DFT results

1. ZnBe2O3 in I-4m2, (116) surface: r2SCAN surface formation energy 1.21 J/m2
2. V<sub>2</sub>Ga<sub>2</sub>PtTe<sub>7</sub> in #194: r2SCAN+D4 net spin moment 0.00 μB/atom
3. OsTl<sub>4</sub>O<sub>5</sub> in #79: rev-vdW-DF2 E<sub>form</sub> -0.85 eV atom⁻¹
4. MoNb<sub>3</sub>Cs<sub>3</sub>Te<sub>8</sub> in #194: r2SCAN+rVV10 E<sub>form</sub> -0.71 eV atom⁻¹
5. MnSnGeO6 in Pna21: r2SCAN+U bulk modulus B 228 GPa
6. CaNd2Te4 in I-42d: r2SCAN+rVV10 highest principal lattice thermal conductivity (LTC) at 300 K from an r2SCAN phonon BTE calculation 0.83 W/(m K)
7. SnPb<sub>5</sub>Te<sub>6</sub> in #164: vdW-DF-cx bulk modulus B 44 GPa
8. γ2-Al<sub>8</sub>Mn<sub>5</sub> in #160: r2SCAN ρ<sub>calc</sub> 4.39 g/cm^3, signed distance to the hull of all other phases (positive above) 42 meV/atom, crystal binding energy relative to isolated atoms 3.70 eV atom⁻¹, density of states at the Fermi level 0.39 per eV per atom
9. VKO<sub>3</sub> in #57: r2SCAN+U bulk modulus B 33 GPa; vs experimental value: bulk modulus 84.7 GPa (single crystal, isothermal, linear P-V fit, single-crystal XRD)
10. CrZrV2O6 in R3: r2SCAN maximum local magnetic moment 2.28 μ_B, volume magnetization μ<sub>0M</sub> 0.22 T, energetic preference for ferromagnetism over the lowest-lying alternative ordering -45.2 meV per magnetic atom
11. CuCoTi<sub>2</sub> in #225: r2SCAN, Reuss's bound at 300 K r2SCAN-calculated K<sub>Reuss</sub> at 300 K 143.0 GPa
12. Hf6WO6N6 in R-3: r2SCAN Young's modulus 284 GPa
13. Nb<sub>2</sub>OTe<sub>4</sub>Cl<sub>10</sub> in #2: HSE06 computed electronic band gap 1.45 eV
14. V<sub>2</sub>Ti<sub>2</sub>BeMgO<sub>8</sub> in #36: r2SCAN+U with independent particles and r2SCAN+U's gap, at long wavelengths long-wavelength birefringence in the independent-particle approximation 0.873, static refractive index in the independent-particle approximation 2.64
15. Nb<sub>2</sub>MgO<sub>4</sub> in #58: r2SCAN total (electronic + ionic) dielectric constant 11.8
16. Sn<sub>3</sub>Ti<sub>2</sub>O<sub>10</sub> in #35: HSE06 electronic part of the relative permittivity (ε<sub>el</sub>) 4.60, lowest zone-center optical phonon frequency -13 cm^-1, frequency of the highest optical mode at the Γ point (LO–TO splitting included) 797 cm^-1
17. Au<sub>3</sub>Si<sub>4</sub>P<sub>4</sub>H in #156: Meep, on r2SCAN extinction ratio of the wire grid at 248 nm 35.6 dB, wire-grid polarizer transmittance at 248 nm 45 %
18. IrRhNdLaO<sub>6</sub> in #8: HSE06 (remark: 4f levels left out) computed electronic band gap 1.86 eV
19. NiCo in #141: r2SCAN ρ<sub>calc</sub> 9.20 g/cm^3, signed distance to the hull of all other phases (positive above) 17 meV/atom, crystal binding energy relative to isolated atoms 4.67 eV atom⁻¹, density of states at the Fermi level 0.76 per eV per atom
20. Sc2HfN3 in Immm: r2SCAN G 184 GPa, Young's modulus 439 GPa
21. DyHS in #194: an independent-particle absorption spectrum (r2SCAN+rVV10, shifted to HSE06's gap) (remark: 4f levels left out) computed blueshift of the optical absorption onset from the electronic band gap 0.29 eV, birefringence Δn at 589 nm 0.104, RI at 589 nm 2.78
22. AgLa<sub>2</sub>Si<sub>3</sub> in #187: r2SCAN E<sub>form</sub> -0.65 eV atom⁻¹
23. InTbF<sub>4</sub> in #8, (001) face: r2SCAN (remark: may be polar) surface formation energy 1.55 J/m2
24. WB<sub>3</sub>As<sub>5</sub> in #186: r2SCAN net spin moment 0.00 μB/atom
25. AuCu<sub>3</sub>BaTe<sub>2</sub> in #11, (103) face: r2SCAN surface formation energy 0.46 J/m2
26. Pt<sub>6</sub>TaHf<sub>2</sub> in #63, (001) face: r2SCAN surface formation energy 1.70 J/m2
27. LiCa2N8 in P4/mmm: r2SCAN ρ<sub>calc</sub> 2.42 g/cm^3, signed distance to the hull of all other phases (positive above) 47 meV/atom, crystal binding energy relative to isolated atoms 4.39 eV atom⁻¹, density of states at the Fermi level 0.48 per eV per atom
28. SnAl<sub>2</sub>ZnN<sub>4</sub> in #82: r2SCANh E<sub>form</sub> -0.86 eV atom⁻¹
29. NdNaF<sub>4</sub> in #143: r2SCAN E<sub>form</sub> -3.99 eV atom⁻¹; vs experimental value: NdNaF4 (alloy, P-6): formation enthalpy -2295 kJ/mol, or -3.964 eV/atom (298 K, oxide melt solution calorimetry)
30. OsK<sub>2</sub>O<sub>2</sub>F<sub>4</sub> in #139: r2SCAN+rVV10 bulk modulus B 25 GPa
31. cubic double perovskite TaAlSr<sub>2</sub>O<sub>6</sub>: r2SCAN ρ<sub>calc</sub> 6.74 g/cm^3, signed distance to the hull of all other phases (positive above) -55 meV/atom, crystal binding energy relative to isolated atoms 6.59 eV atom⁻¹
32. Cu<sub>6</sub>Cs<sub>4</sub>O<sub>5</sub> in #157: r2SCAN+U bulk modulus B 16 GPa